Compound & Space group & Functional & V/N [Å³ per atom] & expt. \\
\hline
Ru$_3$Ni$_3$Ce$_2$B$_4$ & P6/mmm & r2SCAN & 12.3 & - \\
Nb$_2$O$_{13}$Se$_4$ & Pc & r2SCAN+rVV10 & 14.1 & - \\
InBa$_3$N & Pm$\bar{3}$m & r2SCAN & 35.1 & - \\
Lu$_3$B$_5$O$_{12}$ & Pmna & HSE06 & 9.1 & - \\
NaLaTi2O6 & Pmn21 & HSE06 & 11.4 & - \\
Ca2MnGaO5 & Ima2 & r2SCAN & 12.2 & - \\
Nd3Ir & Pnma & r2SCAN+rVV10 & 29.2 & - \\
Cr$_2$HgMg$_{28}$CaO$_{32}$ & Fmmm & HSE06 & 9.8 & - \\
Ir$_{16}$Si$_{15}$As & Cm & r2SCAN & 14.3 & - \\
AlAu$_2$Ag$_5$ & Pbam & r2SCAN & 17.0 & - \\
GdCa$_2$O$_3$ & P$\bar{3}$m1 & HSE06 & 14.0 & - \\
Cu$_7$Sb & P2$_1$/m & r2SCAN & 12.9 & - \\
Na2BrCl & R-3m & r2SCAN & 24.1 & - \\
Ta$_3$O$_2$ & Aem2 & r2SCAN & 14.2 & - \\
Ta$_2$Hg$_2$O$_7$ & Fd$\bar{3}$m & HSE06 & 13.1 & - \\
Zr$_2$Lu$_2$O$_7$ & C2/m & r2SCAN & 15.8 & - \\
AlPdEr & Pnma & r2SCAN & 19.2 & - \\
SnHPO$_3$ & Cc & r2SCAN & 15.0 & volume = 14.62 Å³/atom (295 K, diffraction) \\
VTi$_5$C$_4$ & C2/m & r2SCAN & 11.7 & - \\
Al$_8$Ga$_3$BP$_{12}$ & P1 & B3LYP & 20.1 & - \\
GaGeSb & P-3m1 & r2SCAN+rVV10 & 26.6 & - \\
MnMgF$_5$ & P$\bar{1}$ & r2SCAN+rVV10 & 12.2 & - \\
Al$_7$MgBa$_2$ & P$\bar{4}$m2 & r2SCAN+rVV10 & 24.2 & - \\
Cu2HgGeSeS3 & Cm & r2SCAN+rVV10 & 20.4 & - \\